DFT results

With rev-vdW-DF2, we obtain for Hf2Zr2SSe7 [P3m1] (-1.5% biaxial strain in the (0001) plane) an energy relative to the unstrained cell of 4.943 meV/atom and a mean in-plane stress, positive in tension of -1.969 GPa.
With LDA, we obtain for tetragonal Fe₃SnCd₂ [No. 123] (remark: doubtful: it relaxed to a cell whose proportions differ from the given one's by over 8%) a volume of 14.5 Å³ per atom.
Calculations on CaPt2ZnSi [P4/nmm] with r2SCAN yield a lattice constant a of 4.122 Å, a lattice constant c of 10.50 Å, a density of 9.751 g/cm³ and a mean distance to the nearest neighbour of 2.565 Å.
Calculations on RhFe3 [Pmmn] with MS-B86bl yield a computed band gap of 0.00 eV.
Calculations on tetragonal Ba₂HfSe₄ [No. 139] with r2SCAN yield an energy of formation of -2.04 eV per atom.
With LDA, we obtain for orthorhombic Cu₂PtNiAl₄ [No. 42] (remark: doubtful: it includes the strain energy of another functional's geometry) an energy of formation of -0.56 eV per atom.
With r2SCAN, we obtain for Mg2GeO4 [Fd-3m] a lattice constant a of 8.242 Å, a density of 4.396 g/cm³ and a mean distance to the nearest neighbour of 1.864 Å. In experiments on it, a = 8.255 Å (spinel, high-pressure form) and the density is 4.38 g/cm³ (spinel).
With HSE06, we obtain for Ag4InSn2Sb [Pmm2] (remark: doubtful: it relaxed to a cell whose proportions differ from the given one's by over 8%) a density of states within about 0.2 eV of the Fermi level of 0.297 states/eV per atom.
Calculations on Magnéli phase V₉O₁₇ ((001) biaxial strain, ε∥ = +1.5%, ε⊥ = 0) with LDA yield a net moment of 0.42 μB per atom.
With SevenNet-l3i5 (machine-learned potential), we obtain for orthorhombic ordered Sr₀.₅Ca₀.₅Sc₂O₄ [No. 38] (remark: without LO-TO splitting) a top optical phonon of 631 cm⁻¹.
Calculations on La2Pd2Sn [P4/mbm] (on the lattice of U2Pd2Sn) with HSE06 yield a density of states within about 0.2 eV of the Fermi level of 0.459 states/eV per atom.
With SCAN+rVV10, we obtain for hexagonal Ti₃Al [No. 194] a volume of 16.4 Å³ per atom. Experimentally, it has a volume of 16.72 Å³/atom (300 K, diffraction).